compound	space group	system	functional	remark	result	measured
Ge2TeSSe2	-	neutral S-on-Ge antisite (next to 2 S and 4 Se) in a sheet, 36-atom cell	DFT (r2SCAN)	-	work function 5.49 eV	-
(0001)-oriented hexagonal Na3Sb surface	-	9.5 Å film	DFT (PBE)	-	electron affinity 2.30 eV	Na3Sb (hexagonal, P63/mmc): electron affinity 2.5 eV (n-type photocathode)
Al3Cu2Ni	P2/m, monoclinic	Fe_Ni defect, 1 in 4	DFT (r2SCAN)	-	density of states within about 0.4 eV of the Fermi level 0.271 states/eV per atom	-
Nb	-	N_i^× defect, 32-atom cell, from the pure elements	rSCAN	doubtful: it includes the strain energy of another functional's geometry	formation energy -3.14 eV	-
(10-11)-oriented lonsdaleite Ge surface	-	10.7 Å film, hydrogen-capped	DFT (r2SCAN)	doubtful: it includes the strain energy of another functional's geometry	surface energy relative to the bulk and H2 molecules 0.384 J/m²	-
karrooite (MgTi2O5)	Cmcm	(001) surface, 15.0 Å film	DFT (PBEsol)	-	surface energy 1.29 J/m2	-
SnSi3O8	C2/m	neutral Si vacancy (site 2 of 2), 48-atom cell	DFT (r2SCAN)	-	net spin moment of the cell 4 μB; largest spin moment on one atom 0.633 μB	-
SnGeSi2O8	C2/m	neutral O vacancy (next to 1 Ge, 1 Si and 1 Sn), 36-atom cell, from the pure elements	MACE-MPA-0 (machine-learned potential)	-	formation energy 4.41 eV	-
SnSi2Ge3	I-4m2, tetragonal	V_Si^× defect, 30-atom cell, from the pure elements	DFT (PBE)	doubtful: it includes the strain energy of another functional's geometry	formation energy 1.75 eV	-
(10-10)-oriented wurtzite GaAs surface	-	6.9 Å film	DFT (PBEsol)	-	mean distance to the nearest neighbour 2.421 Å; distance between the film's outermost nuclei 5.192 Å; shortest distance between two atoms 2.384 Å	-
SnHfGeSiO8	Pmmm	-	DFT (r2SCAN)	-	volume 10.6 Å³/atom	-
cotunnite-type BaF2	-	-	DFT (PBE)	-	volume 18.7 Å³/atom	BaF2 (Fm-3m): volume 19.86 Å³/atom (diffraction)
AlGa3N4	P-43m	-	HSE06@PBE	-	calculated band gap 3.40 eV	AlGa3N4 (alloy, P63mc): band gap 3.95 eV (film, 106 nm, 300 K, spectroscopic ellipsometry)
zinc-blende GaP	F-43m	(110) surface, 15.4 Å film	DFT (PBEsol)	-	electron affinity 4.30 eV	electron affinity 3.45 eV (single crystal, (110) face, cleaved surface, approximate preliminary value, photoemission)
(110)-oriented Na2S surface	Fm-3m, cubic	11.3 Å film	HSE06@PBE	-	ionization potential 5.33 eV	-
tetragonal TiBaO3	-	Ti_i^× defect, under -1% of biaxial strain in the (001) plane, 40-atom cell	DFT (PBEsol)	-	calculated widest gap near the Fermi level 1.999 eV; calculated gap between filled and empty levels 0.000 eV	TiBaO3 (P4mm): band gap 3.2 eV (undoped)
(11-20)-oriented ordered AlP0.5As0.5 surface	P3m1, trigonal	5.9 Å film	DFT-LDA	-	ionization potential 5.66 eV	-
(010)-oriented ordered RuP0.5As0.5 surface	Pmc21, orthorhombic	6.5 Å film	PET-OMat-S (machine-learned potential)	-	surface energy 1.82 J/m2	-
AlRu2Ti	P4/mmm, tetragonal	Ag_Ru defect, 12.5% Ag	DFT (PBEsol)	-	lattice constant a 3.041 Å; lattice constant c 6.013 Å; mean distance from the doped site to its 8 nearest neighbours 2.698 Å; change in volume per atom 1.730 %	-
AlN	F-43m	(110) surface, 9.3 Å film	DFT (PBE)	-	electron affinity 3.08 eV	AlN (wurtzite, P63mc): electron affinity 1.9 eV (298 K)
ordered In0.75Al0.25P	Pmm2, orthorhombic	V_Al^× defect, 32-atom cell, from the pure elements	PET-OMat-S+D3(BJ) (machine-learned potential)	-	formation energy 4.83 eV	-
Hg2AsI	R3m, rhombohedral	-	DFT (PBE)	-	calculated band gap 0.00 eV	-
ordered In0.5Al0.5N	P3m1, trigonal	N_i^× defect, 36-atom cell, from the pure elements	DFT (PBEsol)	-	formation energy 2.86 eV	-
NbCu3Se3S	R3m, rhombohedral	V_S^× defect, 32-atom cell, from the pure elements	DFT (r2SCAN)	-	formation energy 4.25 eV	-
ordered Sn0.5Si0.5O2	Cmmm, orthorhombic	-	DFT (r2SCAN)	-	volume 9.9 Å³/atom	-
ordered Sn1.5Ge0.5SiN4	Pm, monoclinic	-	PBE+D3(BJ)	doubtful: it includes the strain energy of another functional's geometry	formation energy -0.21 eV/atom	-
ordered In0.25Al0.75As0.75Sb0.25	Cm, monoclinic	-	DFT (r2SCAN)	-	density 4.370 g/cm³; mean distance to the nearest neighbour 2.501 Å; lattice constant a 13.87 Å; lattice constant b 4.174 Å; lattice constant c 7.230 Å; β of the conventional cell 100.0 °	-
Bi2Sb4Se2Te7	Cm, monoclinic	atomically thin sheet, 1 layer	PBE+D3	doubtful: it includes the strain energy of another functional's geometry	formation energy -0.12 eV/atom	-
ordered Hf0.25Zr0.5Ti0.25O2	Pm, monoclinic	-	hybrid DFT (HSE06)	-	calculated widest gap near the Fermi level 4.660 eV; calculated gap between filled and empty levels 4.660 eV	-
(110)-oriented rutile GeO2 surface	-	6.3 Å film	HSE06@PBE	-	calculated band gap 3.45 eV	bulk GeO2 (rutile, P42/mnm): band gap 4.6 eV
ReMo3S8	Pmm2, orthorhombic	-	TPSS	-	density of states within about 0.4 eV of the Fermi level 0.238 states/eV per atom	-
ordered Ga0.5Al0.25In0.25As0.25Sb0.75	Cm, monoclinic	-	DFT (PBEsol)	doubtful	shear modulus (Hill average) 28.11 GPa; Young's modulus (Hill average) 71.50 GPa; Poisson's ratio (Hill average) 0.272; Vickers hardness (empirical estimate) 4.244 GPa; longitudinal speed of sound in a polycrystal 4.135 km/s; transverse speed of sound in a polycrystal 2.314 km/s	-